Compound & Space group & Method & Volume [Å³/atom] & experiment \\
\hline
niobium nitride Nb$_{5}$N$_{6}$ & P6$_{3}$/mcm, #193 & DFT-LDA & 11 & volume = 11.02 Å³/atom (diffraction) \\